Compound  Space group  Method  Remark  Result  measured
iron antimonate  P2/c  DFT-HSE06  -  ΔEf -1.54 eV atom⁻¹  -
hafnium digermanide  Fddd  DFT-r2SCAN  -  mass per unit volume 10.19 g cm⁻³; energy relative to competing phases 48 meV per atom; cohesive energy per atom 5.14 eV atom⁻¹; N(EF) 0.32 per eV per atom  -
Ta₅HfN₁₀  Amm2  DFT-r2SCAN  -  V/N 13.0 Å3/atom  -
Al₂RhFe  I4/mmm  DFT-r2SCAN  -  mass per unit volume 6.81 g cm⁻³; energy relative to competing phases 30 meV per atom; cohesive energy per atom 5.00 eV atom⁻¹; N(EF) 0.23 per eV per atom  -
TiPb₂O₄  P4₂/mbc  DFT-r2SCAN  -  V/N 16.2 Å3/atom  -
BeMgF₄  Cmcm  DFT-PBEsol  -  modulus of rigidity 37 GPa; elastic modulus (E) 90 GPa  -
Sn₄Nb₆Zr₃Cs₂C₆  R-3  DFT-r2SCAN  -  E_surf for the lowest-energy termination of the most easily formed face 0.07 J m-2; electron work function for the energetically most favorable surface orientation and termination 1.14 eV  -
Zn₂Bi₂Sb₄Te₄Se₂S₅  P-3m1  r2SCAN+rVV10  -  modulus of rigidity 20 GPa; elastic modulus (E) 50 GPa  -
Ga₃InTe₄  Pm  r2SCAN+rVV10  -  V/N 31.8 Å3/atom  -
TlGe3TaO9  P-6c2  DFT-r2SCAN  -  computed bandgap energy 4.40 eV  -
Nb₂CBi₂  R-3m  r2SCAN+rVV10  -  V/N 20.8 Å3/atom  -
SnTa₄Hf₂Sc₄C₈  P2/m  DFT-r2SCAN  -  largest local moment 0.10 μ_B; μ0M 0.04 T; magnitude of the spin polarisation P at the Fermi energy 11 %  -
Nb₉Cr₃S₁₆  P2₁  DFT-r2SCAN  -  ΔEf -1.25 eV atom⁻¹  -
Hg₂GeI₆  P-3m1  r2SCAN+D4  -  mass per unit volume 6.17 g cm⁻³; energy relative to competing phases 34 meV per atom  -
Au₃PdMo₇V  C2/m  DFT-r2SCAN  -  mass per unit volume 12.42 g cm⁻³; energy relative to competing phases 59 meV per atom; cohesive energy per atom 4.88 eV atom⁻¹; N(EF) 0.51 per eV per atom  -
NbPd3  P63/mmc  DFT-r2SCAN  -  total magnetic moment per atom 0.00 Bohr magnetons per atom  -
La2Sn2O7  Fd-3m  DFT-r2SCAN  -  mass per unit volume 6.75 g cm⁻³; energy relative to competing phases -120 meV per atom; cohesive energy per atom 5.93 eV atom⁻¹  -
sodium disulfate(021) surface  C2  DFT-r2SCAN  -  γ_surf 0.26 J m-2  -
EuHf₁₇C₉N₃₅F  P3m1  DFT-r2SCAN  -  mass per unit volume 8.07 g cm⁻³; energy relative to competing phases 38 meV per atom; cohesive energy per atom 6.83 eV atom⁻¹  -
perovskite calcium hafnium sulfide  -  r2SCAN+rVV10  -  V/N 21.6 Å3/atom  -
Zn₃Au₃Rh₂  Pmma  DFT-r2SCAN  -  mass per unit volume 13.67 g cm⁻³; energy relative to competing phases 47 meV per atom; cohesive energy per atom 3.45 eV atom⁻¹; N(EF) 0.32 per eV per atom  -
MoHg₃Te₂  P-6m2  DFT-r2SCAN  -  V/N 28.3 Å3/atom  -
aluminum antimonide  F-43m  DFT-HSE06  -  V/N 29.4 Å3/atom  volume = 28.86 Å³/atom (diffraction)
PdZn₁₅Te₁₅  Pmm2  DFT-r2SCAN  -  ΔEf -0.52 eV atom⁻¹  -
Ni₇Si  Fm-3m  DFT-r2SCAN  -  total magnetic moment per atom 0.46 Bohr magnetons per atom  -
Zn2ZrTiN4  Pc  DFT-HSE06  -  ΔEf -0.96 eV atom⁻¹  -
Ti₅ZrBaO₃N₅  I4/mmm  DFT-r2SCAN  -  mass per unit volume 5.60 g cm⁻³; energy relative to competing phases 71 meV per atom; cohesive energy per atom 6.66 eV atom⁻¹; N(EF) 0.24 per eV per atom  -
TiLi₃KO₄  I4₁/a  r2SCAN+rVV10  -  total magnetic moment per atom 0.00 Bohr magnetons per atom  -
Fe12B4As3  P42/mmc  DFT-r2SCAN  the magnetic order is undecided  largest local moment 2.57 μ_B; μ0M 1.64 T; magnitude of the spin polarisation P at the Fermi energy 44 %; E(lowest non-FM order) − E(FM) 2 meV per magnetic atom  -
Ca₂SrN₂  P-3m1  DFT-HSE06  -  computed bandgap energy 2.61 eV  -
V3W13SnAs  I4mm  DFT-r2SCAN  -  bulk modulus 216 GPa  -
Sc2Hf14Ga5C10Br  P-6m2  DFT-r2SCAN  -  bulk modulus 155 GPa  -